Calculated properties

As measured, unstrained NbNO (P21/c) has a volume of 10.65 Å³/atom (diffraction). r2SCAN predicts that baddeleyite-type NbNO (P21/c) (+1.5% biaxial strain in the (010) plane) has a V/N of 10.9 Å^3/atom.

LDA gives SnIrSc (#216) a V/N of 20.3 Å^3/atom.

In the lab, unstrained IrV (Cmmm) shows a volume of 13.67 Å³/atom (diffraction). LDA gives alpha-IrV (#65) (-1.5% uniaxial deformation along [100]) a V/N of 13.1 Å^3/atom.

PET-OMAD-S (machine-learned potential) predicts that ordered Sn$_{0.25}$Ge$_{0.75}$ (#115) (+0.5% (001) biaxial strain) has a V/N of 25.8 Å^3/atom.

Stillinger-Weber (force field) predicts that Cd2HgZn3S6 (P3m1) (+1% biaxial strain in the (10-10) plane) has a V/N of 22.5 Å^3/atom.

In the lab, LaNbO4 (C2/c) shows a volume of 13.85 Å³/atom (diffraction). HSE06 predicts that scheelite lanthanum niobate has a V/N of 14.1 Å^3/atom.

r2SCAN predicts that ordered Sr$_{0.25}$Ca$_{0.75}$Se$_2$ (#3) has a V/N of 26.8 Å^3/atom.

PBEsol predicts that CuFe$_2$Ca$_3$O$_6$ (#12) has a V/N of 11.4 Å^3/atom.

PBEsol gives RhLa$_2$ (#166) (remark: doubtful: it relaxed to a cell whose proportions differ from the given one's by over 8%) a V/N of 29.4 Å^3/atom.

Experimentally, unstrained Bi4Se3 (R-3m) has a volume of 30.08 Å³/atom (diffraction). vdW-DF-cx predicts that laitakarite (Bi$_4$Se$_3$) (-4.5% uniaxial deformation along [1$\bar{1}$00]) has a V/N of 30.5 Å^3/atom.

optB88-vdW gives Ba$_2$Zn$_2$SiPb (#38) a V/N of 31.1 Å^3/atom.

PBEsol+D3 predicts that SiSSe (#65) (under 8 GPa pressure) has a V/N of 19.2 Å^3/atom.

r2SCAN gives HfSr$_2$S$_4$ (#55) a V/N of 25.0 Å^3/atom.

vdW-DF3-opt2 predicts that Al$_6$GaP$_7$ (#160) has a V/N of 20.7 Å^3/atom.

PBEsol predicts that PdY (#63) (-1.2% uniaxial deformation along [010]) has a V/N of 21.5 Å^3/atom.

r2SCAN gives Ti2PdNiZn2In2 (P-4m2) a V/N of 15.7 Å^3/atom.